Simulation summary

tetragonal tungsten silicide in I4/mmm, +1% (001) biaxial strain by DFT (PBE) -> mean atomic volume 14 Å³/atom; vs lab value: unstrained WSi2 (I4/mmm): volume = 13.48 Å³/atom (diffraction)
W in P63/mmc by DFT (PBE) -> density of states within about 0.2 eV of the Fermi energy 1.013 states/eV per atom
AlY3O6 in Cm, +1.2% (001) biaxial strain by DFT (PBEsol) -> electron effective mass 0.44 m_0
fluorite PrO2 in Fm-3m, at 8 GPa by DFT (PBEsol) (remark: without LO-TO splitting) -> ω_max(Γ) 456 1/cm
InSc4YN6 in Cm, uniaxial [010] strain of -1.5% by DFT (PBEsol) -> electron effective mass 0.26 m_0
double perovskite barium indium tantalate by DFT-LDA (remark: doubtful: it includes the strain energy of another functional's geometry) -> formation energy -3.2 eV per atom
GaAlO3 in R-3 by MACE-MPA-0 (machine-learned potential) -> formation energy -2.6 eV per atom
Al4Sb3N in P-43m by PET-OMat-S (machine-learned potential) -> lowest ω_opt(Γ) (< 0 if imaginary) 80.76 1/cm
cubic barium zirconium oxide in Pm-3m, under 4.5 GPa by HSE06 hybrid DFT -> theoretical lowest direct bandgap 5.008 eV; vs lab value: BaZrO3 (cubic perovskite, Pm-3m) at ambient pressure: smallest direct gap = 4.89 eV (UV-visible transmittance)
Ni20B6Sn3 in Fm-3m, uniaxial [111] strain of -3% by PET-OMat-S (machine-learned potential) -> strain energy Es 6.644 meV/atom, σ (uniaxial, tension positive) -6.882 GPa
aluminium by DFT-LDA -> mean atomic volume 16 Å³/atom; vs lab value: volume = 16.41 Å³/atom (diffraction)
WNbO4 in P2_1/c, under 4 GPa by DFT (PBE) -> density of states within about 0.4 eV of the Fermi energy 0.919 states/eV per atom
MoSiC2 in P3m1 by r2SCAN meta-GGA -> lowest ω_opt(Γ) (< 0 if imaginary) 165.8 1/cm
PdRbCsBr5Cl in Imm2 by rev-vdW-DF2 -> formation energy -1.3 eV per atom
divanadium hydride in C222, -1.6% (100) biaxial strain by PET-MAD-S 1.6 (machine-learned potential) -> strain energy Es 3.988 meV/atom, direction-averaged in-plane stress σip (positive for tension) -4.423 GPa
BiSbTe3, sheet, +3% biaxial strain in its plane by WC -> orientationally averaged effective hole mass (harmonic average) 0.671 m_0